First-principles data

DFT (LDA) predicts that CaAuCuSi2 (F222) has a theoretical band gap of 0.00 eV.
DFT-PBEsol predicts that VWCN (P3m1) (+0.8% uniaxial strain along [11-20]) has a theoretical band gap of 0.00 eV.
hybrid DFT (HSE06) gives ScAl2N3 (I-4m2) (under 10 GPa pressure) a theoretical band gap of 3.63 eV.
AM05 predicts that In4N3As (P3m1) has a theoretical band gap of 0.00 eV.
HISS gives HfNiP (P-6m2) a theoretical band gap of 0.00 eV.
DFT (r2SCAN) gives LiBa2TiO6 (Fm-3m) (constrained to the LiBa2RuO6 lattice) a theoretical band gap of 0.00 eV.
HISS gives C16 Zr2Fe a theoretical band gap of 0.00 eV. When it is measured, the band gap is 0 eV (a metal, no gap).
hybrid DFT (HSE06) predicts that Li2InAlSe2S2 (C2) has a theoretical band gap of 2.93 eV.
GW (G0W0 from HSE06) predicts that RbGaAsH (P3m1) (constrained to the RbAlAsH lattice) has a theoretical band gap of 2.21 eV.
HSE06+D3(BJ) predicts that Al2TeSe (R3m) has a theoretical band gap of 1.72 eV.
hybrid DFT (HSE06) gives SrV2O6 (C2/m) (+2.4% (010) biaxial strain, out-of-plane dimension fixed) a theoretical band gap of 4.23 eV.
DFT (LDA) predicts that Ca2MnN2 (C2/m) (remark: not the ground state) has a theoretical band gap of 0.00 eV.
HISS predicts that Ni3Pb (Pm-3m) has a theoretical band gap of 0.00 eV.
hybrid DFT (HSE06) predicts that CaLaPd2As2 (P-3m1) has a theoretical band gap of 0.00 eV.
HSE12s+SOC predicts that Mo2Ag2Cu (I4mm) (under 8 GPa pressure) has a theoretical band gap of 0.00 eV.
r2SCAN+rVV10 predicts that Ti5Cu3 (P4/mmm) has a theoretical band gap of 0.00 eV.
hybrid DFT (HSE06) predicts that Zn2Hg2SSeTe2 (Cmm2) has a theoretical band gap of 0.69 eV.
HSE12 gives Ga2AlP2As (Imm2) (+3% (010) biaxial strain, out-of-plane dimension fixed) a theoretical band gap of 2.33 eV.
WC predicts that KGeAs (R3m) has a theoretical band gap of 0.35 eV.
hybrid DFT (HSE06) gives wurtzite BP (P63mc) a theoretical band gap of 1.79 eV. In experiments on BP (zinc blende, F-43m), the band gap is 2.0 eV.
DSH predicts that Ca3SeC3 (Cmmm) (uniaxially strained by +1.5% along [010]) has a theoretical band gap of 1.51 eV.
hybrid DFT (HSE06) predicts that LiIBr2 (P6_3/mmc) (uniaxially strained by +1% along [1-100]) has a theoretical band gap of 1.77 eV.
WC gives RbIrF6 (R-3m) a theoretical band gap of 0.00 eV.
DFT (LDA) gives Hf2GaO (Cm) a theoretical band gap of 0.00 eV.
hybrid DFT (HSE06) predicts that ZnP2 (Pna21) has a theoretical band gap of 2.22 eV. Experimentally, ZnP2 (P41212) has a band gap of 2.18 eV (single crystal, 293 K).
DFT (r2SCAN) predicts that AgInGeTe4 (I-4) has a theoretical band gap of 1.13 eV.
vdW-DF2 predicts that Sb3S2 (I4/mmm) has a theoretical band gap of 0.00 eV.
hybrid DFT (HSE06) predicts that Zr6GaSi (P-6m2) has a theoretical band gap of 0.00 eV.
HISS predicts that Hg3ZnSe2Te2 (Amm2) (constrained to the Cd3ZnSe2Te2 lattice) has a theoretical band gap of 0.54 eV.
mTASK gives Ga5PAs4 (R3m) a theoretical band gap of 1.78 eV. When GaP0.2As0.8 (alloy, F-43m) is measured, the band gap is 1.67 eV (polycrystal, 1e+17 carriers per cm³, 300 K, direct, electroreflectance).
MN15-L predicts that BaIrRhO6 (P312) (uniaxially strained by -1% along [0001]) has a theoretical band gap of 0.00 eV.
SOGGA predicts that LaIrZn (P-6m2) has a theoretical band gap of 0.00 eV.